Simulation summary

[DFT-r2SCAN] bcc iron: net magnetization = 2.6 μB/atom [lab value: saturation moment per atom 2.22 μB (from saturation magnetisation)]
[DFT-PBE] ordered Mg0.5Zn0.5Cl2, atomically thin sheet: CBM depth below vacuum = 3.4 eV
[DFT (LDA)] nickel: average volume per atom = 10 Å³ per atom [lab value: volume 10.94 Å³/atom (293 K, diffraction)]
[DFT (LDA)] GaAlNP (No. 156), biaxially strained by +1% in the (0001) plane: E(ε) − E(0) = 2.278 meV/atom, average of the two in-plane principal stresses (tension taken as positive) = 2.447 GPa